| Formula | Space group | System | Functional | Remark | Formation energy [eV per atom] | expt. |
|---|---|---|---|---|---|---|
| AuBaSbTe3 | P21/m | - | r2SCAN+SOC | doubtful: it includes the strain energy of another functional's geometry | -0.72 | - |
| Hf5ZrP2As2 | Amm2 | - | PBEsol | - | -0.89 | - |
| Pt-Au compound PtAu3 | Pmmm | - | r2SCAN | - | 0.02 | - |
| Ni-Ag compound Ni3Ag5 | Cmmm | - | r2SCAN | - | 0.29 | - |
| U-Pt-In compound U2Pt2In | P4/mbm | - | PET-OMat-S (machine-learned potential) | not the ground state | -0.56 | - |
| Ag2BiNa4Sb | Amm2 | - | BEEF-vdW | - | -0.32 | - |
| CaPb2Te3 | Immm | - | vdW-DF3-opt1 | doubtful: it includes the strain energy of another functional's geometry | -0.82 | - |
| lithium tin bismuth telluride (LiSn3BiTe5) | R3m | - | N12 | doubtful: it includes the strain energy of another functional's geometry | -0.34 | - |
| Pt5Ni7 | C2/m | - | HSE06 | doubtful: it includes the strain energy of another functional's geometry | -0.29 | - |
| copper selenide (CuSe2) | P63/mmc | - | MACE-MPA-0 (machine-learned potential) | - | -0.08 | CuSe2 (Pnnm): formation enthalpy -43.1 kJ/mol (at 298 K, by calorimetry) |
| Ti2N2O | Cmc21 | - | TM | doubtful: it includes the strain energy of another functional's geometry | -1.75 | - |
| V-Mo-Fe compound V2MoFe | Pmma | - | r2SCAN | doubtful | -0.08 | - |
| Ta14SiGe | Cmmm | - | r2SCAN | - | -0.03 | - |
| WMo3Se4Te4 | Cm | - | r2SCAN+D3(BJ)-ATM | - | -0.46 | - |
| Ca4GeS3Te2 | C2 | - | TPSS | - | -1.61 | - |
| niobium boride (Nb3B2) | P4/mbm | - | HSE06 | doubtful: it includes the strain energy of another functional's geometry | -0.79 | - |
| lanthanum nickel germanide (La2Ni3Ge) | P-6m2 | - | r2SCAN | - | -0.50 | - |
| SbAs3Se8 | Cm | - | PET-MAD-S 1.6+D3(BJ) (machine-learned potential) | - | -0.11 | - |
| La4In3GaO12 | P-1 | - | SevenNet-l3i5 (machine-learned potential) | - | -2.55 | - |
| F2O6P2Ti | P-3m1 | - | r2SCAN | doubtful: it includes the strain energy of another functional's geometry | -2.84 | - |
| AsCoO4 | C2/m | nanosheet, 1L nanosheet | r2SCAN | doubtful: it includes the strain energy of another functional's geometry | -1.28 | - |
| strontium chromium fluoride (SrCrF6) | R-3m | - | MS0 | doubtful: it includes the strain energy of another functional's geometry | -3.10 | - |
| Zr4TiN5 | I4/m | - | r2SCAN | - | -1.91 | - |
| barium nickel palladium phosphide (Ba2NiPd3P8) | P-4m2 | - | HSE06 | - | -0.77 | - |
| Co-Ni-Pt-Pd compound Co2Ni7PtPd2 | I4mm | - | PBEsol | - | 0.01 | - |
| tungsten cobalt germanide (WCoGe) | P-62m | - | r2SCAN+rVV10 | doubtful: it includes the strain energy of another functional's geometry | 0.10 | - |
| Ag-Al-Ga compound Ag12Al5Ga | P-62m | - | HSE06 | - | -0.07 | - |
| Ta3Nb2VAs3P3 | C2 | - | PBEsol | - | -0.80 | - |
| Cd2S3SeZn2 | R3m | - | r2SCAN | - | -0.85 | - |
| Ti-Mo-Co compound Ti3Mo2Co | P4/mmm | - | MACE-MPA-0 (machine-learned potential) | - | -0.19 | - |
| La-Pt-Au compound LaPt2Au2 | Immm | - | MS-B86bl | - | -0.56 | - |
| Ca2PtSi | P21/m | - | r2SCAN | - | -0.86 | - |